Calculated properties

With r2SCAN, we obtain for neutral Sb_{In} (site 1 of 3) in monoclinic ordered InAs0.4Sb0.6 (space group No. 12) (30-atom cell, from the pure elements) a formation energy E_f of 0.40 eV.
Calculations on Be_{Ga} in rhombohedral indium gallium zinc oxide (space group No. 160) (1 in 4) with HSE06 yield a calculated E_LUMO − E_HOMO of 1.661 eV, a net spin magnetisation per cell of 1 Bohr magnetons and a largest on-site spin moment of 0.699 Bohr magnetons.
With r2SCAN, we obtain for orthorhombic Nb3GaN (space group No. 63) an average DOS within approximately ±0.4 eV of the Fermi level of 0.445 states/eV per atom, a VRH shear modulus G of 100.2 GPa, a VRH-averaged elastic modulus E of 260.8 GPa, a VRH Poisson's ratio of 0.302, a polycrystalline P-wave velocity of 6.527 km/s and a polycrystalline transverse sound velocity of 3.475 km/s.
With HSE06, we obtain for orthorhombic HfZrAs2S2 (100) (space group No. 44) (3.6 Å film) (remark: doubtful: the gap is so narrow that the bands may be crossed or inverted) a calculated band-gap energy of 0.06 eV.
Calculations on hexagonal CmCl3 (0001) (space group No. 176) (4.1 Å film) with HSE06 yield a largest on-site spin moment of 6.771 Bohr magnetons.
With r²SCAN+rVV10, we obtain for Fe_{Pt} (site 1 of 2) in monoclinic La3IrPt2 (space group No. 12) (1 in 12) an average DOS within approximately ±0.4 eV of the Fermi level of 0.596 states/eV per atom, a spin polarization near E_F of -1.30 %, a net spin magnetisation per cell of 1.954 Bohr magnetons and a largest on-site spin moment of 2.677 Bohr magnetons.
Calculations on Hf substituting for Ti in Ti2NbTa2C5 (space group R-3m) (1 in 8) with r2SCAN yield an average DOS within approximately ±0.4 eV of the Fermi level of 0.280 states/eV per atom.
With PBEsol, we obtain for tetragonal WMo4Si3 (space group No. 140) a lowest ω_opt(Γ) (< 0 if imaginary) of 118.7 cm⁻¹.
With HSE06, we obtain for tetragonal Ti3WRu2 (110) (space group No. 123) (4.3 Å film) a work function of 4.10 eV.
Calculations on Zn substituting for Al (site 2 of 2) in GaAl3N4 (space group P-4m2) (1 in 24) with DD-r²SCANH yield a calculated maximum gap around the Fermi energy of 4.084 eV, a calculated E_LUMO − E_HOMO of 0.793 eV, a net spin magnetisation per cell of 1 Bohr magnetons and a largest on-site spin moment of 0.176 Bohr magnetons. When GaAl3N4 (alloy, P63mc) is measured, the band gap is 5.2 eV (film, doped, 295 K, photoluminescence).
With PBEsol, we obtain for rhombohedral CaTaN2 (space group No. 166) (remark: without LO-TO splitting) a highest-frequency Γ mode without LO–TO splitting of 622 cm⁻¹.
Calculations on SiGeO4 (space group C2) with r2SCAN (remark: doubtful) yield an orientationally averaged effective hole mass (harmonic average) of 4.264 m0.
With HISS, we obtain for the (311) surface of L12 CrPt3 (space group Pm-3m) (5.8 Å film) (remark: doubtful: it includes the strain energy of another functional's geometry) a γ_surf of 1.88 J/m^2.
Calculations on rhombohedral La2IrAg (11-20) (space group No. 166) (12.6 Å film) with r²SCAN+SOC yield a work function of 3.08 eV.
Calculations on tetragonal Rb4GaI5 (100) (space group No. 79) (11.2 Å film) with HSE06 yield an E_vac − E_VBM of 5.41 eV.
Calculations on a (11-20) film of MgCd2HgTe4 (about 9 Å thick, with Se for the outermost Te) with PBEsol yield an average nearest-neighbor distance ⟨d_NN⟩ of 2.642 Å, a geometric thickness (center to center of the outermost atoms) of 6.928 Å and a distance from a substituted site to the nearest host atom in the film of 2.530 Å.